DFT results

| Crystal | Symmetry | Theory | D(E) averaged from about 0.4 eV below to about 0.4 eV above EF [states/eV per atom] | Spin polarization around the Fermi energy [%] | Largest single-site spin moment (m_max) [μB] | expt. |
|---|---|---|---|---|---|---|
| Co2B | I4/mcm | MS-B86bl | 0.664 | -47.22 | 1.314 | ordered moment 0.81 μB (single crystal, for Co, magnetometry) |